Simulation summary

Formula & Symmetry & System & Theory & Remark & Result & experimental value \\
\hline
C3GeO8 & C2 & - & MACE-MPA-0 (machine-learned potential) & - & E_form -1.2 eV/atom & - \\
δ-molybdenum mononitride & P6_3mc & +1% axial strain along [0001] at fixed cross-section & PBE & - & computed E_gap 0.0 eV & unstrained MoN (hexagonal, ordered, P63mc): band gap = 0 eV (a metal, no gap) \\
β-brass (CuZn) & - & - & LDA & - & DOS near EF (about ±0.4 eV) 0.251 states/eV per atom & - \\
příbramite (copper antimony diselenide) & Pnma & -1% (010) biaxial strain & GLLB-SC & - & computed Eg (direct) 1.454 eV & - \\
CMo4N3Zr8 & P-3m1 & pressurized to 4 GPa & PET-OMAD-S (machine-learned potential) & - & volume 15 A^3/atom & - \\
BePb2SrTi & P4/nmm & fixed CaBeTiPb2 cell & PBE & - & average distance from each atom to its closest neighbor 2.807 Å; ⟨d⟩ from the Sr site to its 16 NNs 3.556 Å & - \\
GeSiTa6 & Pm-3 & +1% (110) biaxial strain & SevenNet-0 (machine-learned potential) & - & energy difference ΔE with respect to the unstrained lattice 2.657 meV atom⁻¹; average in-plane stress (tensile positive) 2.509 GPa & - \\
CsCl-type RuTi & - & - & PW91 & - & volume 15 A^3/atom & volume = 14.42 Å³/atom (diffraction) \\
Ge2Mg3N6Si & P31m & P31m-ordered, unlike-pair fraction 67% & PBEsol & - & unit-cell edge length a 5.486 Å; c-axis lattice parameter 5.332 Å; D_calc 3.946 g/cm3; average distance from each atom to its closest neighbor 1.821 Å & - \\
Co4GeSi3 & R3 & -2.25% (0001) biaxial strain & PBEsol & - & energy difference ΔE with respect to the unstrained lattice 14.86 meV atom⁻¹; average in-plane stress (tensile positive) -9.970 GPa & - \\
SiSn3 & P-4m2 & uniaxial [110] strain of +1.6% & GFN1-xTB (tight binding) & - & volume 31 A^3/atom & - \\
Al4Co2PtRu & Cmmm & - & SevenNet-0 (machine-learned potential) & - & softest optical mode frequency at q = 0 (negative if unstable) 75.28 cm⁻¹ & - \\
MoS2Se2W & P3m1 & - & rev-vdW-DF2 & - & volume 19 A^3/atom & - \\
Cd4S2SeTe & Cm & - & HSE06@PBE & - & computed Eg (direct) 1.215 eV & - \\
In2Al4As4BiP & P3m1 & at 4.5 GPa & r2SCAN & - & volume 24 A^3/atom & - \\
NaMnO2 & C2/m & on the lattice of NaNiO2 & HSE06 & - & computed E_gap 3.1 eV & - \\
NbS2Te2W & P3m1 & fixed WVS2Te2 cell & rVV10 & - & computed E_gap 0.0 eV & - \\
AuBr6Cs2In & P4/mmm & fixed Cs2AuInI6 cell & PBEsol & - & average distance from each atom to its closest neighbor 3.026 Å; ⟨d⟩ from the Br site to its 2 NNs 2.921 Å & - \\
CuInC2O6 & R-3 & - & MACE-MPA-0 (machine-learned potential) & without LO-TO splitting & top zone-centre optical mode 1331 cm⁻¹ & - \\
B20 NiSi & P213 & - & revPBE & doubtful: it includes the strain energy of another functional's geometry & E_form -0.4 eV/atom & NiSi (Pnma): formation enthalpy = -85.9 kJ/mol \\
GaTa & P4/mmm & - & PBEsol & - & DOS near EF (about ±0.2 eV) 0.422 states/eV per atom; mean Fermi speed 6.343 10⁵ m/s & - \\
Cu7LiO4 & C2/m & - & PBEsol & - & D_calc 5.735 g/cm3; average distance from each atom to its closest neighbor 1.821 Å; unit-cell edge length a 5.959 Å; b 5.968 Å; c-axis lattice parameter 8.401 Å; interaxial angle β in the conventional cell 91.31 deg & - \\
double perovskite Cs2F6NaSc & - & - & PBE & doubtful: it includes the strain energy of another functional's geometry & E_form -3.5 eV/atom & - \\
Ge2STe & Cm & +1% (001) biaxial strain & PBE0 & - & computed E_gap 1.2 eV & - \\
AsCa3Sb & Pm-3m & uniaxial [110] strain of +1.2% & PBEsol & - & volume 32 A^3/atom & - \\
Al6GaP7 & R3m & uniaxial [1-100] strain of +1% & GFN1-xTB (tight binding) & - & volume 22 A^3/atom & - \\
HfN3Ti2 & I4/mmm & - & PBEsol & - & unit-cell edge length a 3.058 Å; c-axis lattice parameter 12.98 Å; D_calc 8.648 g/cm3; average distance from each atom to its closest neighbor 2.089 Å; distance from titanium to the closest atom in its first coordination shell 2.053 Å; longest Ti–neighbour distance in the first coordination sphere 2.259 Å & - \\
cuprite dicopper oxide & - & -1.2% (111) biaxial strain & optB88-vdW & - & computed E_gap 0.5 eV & unstrained Cu2O (Pn-3m): band gap = 2.0 eV (bulk) \\
GaInTe3 & Cc & - & PBE & - & volume 35 A^3/atom & - \\
O4TiV & I-4m2 & uniaxial [001] strain of -1% & PBE & - & unit-cell edge length a 3.780 Å; c-axis lattice parameter 9.467 Å; D_calc 3.996 g/cm3; average distance from each atom to its closest neighbor 1.930 Å; distance from vanadium to the closest atom in its first coordination shell 1.923 Å; longest V–neighbour distance in the first coordination sphere 1.945 Å & - \\
MnNiP2S6 & C2 & -1.2% (001) biaxial strain & rev-vdW-DF2 & - & longest S–neighbour distance in the first coordination sphere 2.041 Å; strain perpendicular to the (001) plane 0.517 % & - \\
In2Al2As2SbP & Pm & +2% biaxial strain in the (100) plane & PBE & - & energy difference ΔE with respect to the unstrained lattice 5.407 meV atom⁻¹; average in-plane stress (tensile positive) 1.567 GPa & - \\